Computed values

Task: estimate the DFT (PBEsol) result for SnGeTe2 (space group R3m) (-1% biaxial strain in the (0001) plane).
Answer: strain energy 1.530 meV/atom and direction-averaged in-plane stress σip (positive for tension) -0.827 GPa

Q: What does vdW-DF-cx give for CuGaF4 (space group R-3m)?
A: The V/N is 11.2 Å3/atom.

When (In0.25Ga0.75)2O3 (alloy) is measured, the band gap is 4.55 eV (film).
Q: What does WC give for InGa3O6 (space group R3) (+3% biaxial strain in the (0001) plane)?
A: The computed band gap is 1.81 eV.

In experiments on CoPt (P4/mmm) at ambient pressure, the volume is 13.34 Å³/atom (diffraction).
Task: estimate the MEAM (force field) result for Bh CoPt (space group P-6m2) (at 8 GPa).
Answer: V/N 13.2 Å3/atom

Task: estimate the PET-OMAD-S+D3(BJ) (machine-learned potential) result for tetragonal SiS2 (space group I-42d).
Answer: energy relative to the Ibam phase -16.01 meV/atom

Task: estimate the DFT (PBEsol) result for La2CuVO6 (space group P4/mmm).
Answer: V/N 11.6 Å3/atom

Task: estimate the DFT (PBEsol) result for NbWMo2S8 (space group Pmm2) (at 6 GPa) (remark: doubtful).
Answer: DOS near EF (about ±0.4 eV) 0.232 states/eV per atom

Q: What does DFT (PBE) give for Pt2GeSi (space group Pmm2)?
A: The E_f is -0.37 eV/atom.

Task: estimate the HSE06 hybrid DFT result for CsRbBr8 (space group Pc) (on the lattice of CsRbI8).
Answer: computed band gap 3.21 eV

Task: estimate the PET-OMat-S (machine-learned potential) result for MgZnO2 (space group P4/mmm) (-4.5% uniaxial strain along [100]).
Answer: V/N 9.7 Å3/atom

Task: estimate the HSE06 hybrid DFT result for a 2D sheet of MgZnCl4.
Answer: ionization energy 8.84 eV

Task: estimate the DFT (PBEsol) result for InPb2VO6 (space group Amm2) (remark: doubtful: it includes the strain energy of another functional's geometry).
Answer: E_f -1.71 eV/atom

Task: estimate the DFT (PBE) result for Mg3Cd3Sb4 (space group P-42m) (at 3 GPa).
Answer: computed band gap 0.00 eV

Task: estimate the SevenNet-l3i5 (machine-learned potential) result for V4AlTe8 (space group F-43m) (remark: without LO-TO splitting).
Answer: top zone-centre optical mode 279 cm^-1

Task: estimate the vdW-DF-C09 result for CdSb2 (space group Pna2_1).
Answer: Debye temperature (elastic) 164.5 K

Q: What does PBE+D3 give for LiInPCl (space group R3m) (at 8 GPa)?
A: The computed band gap is 0.41 eV.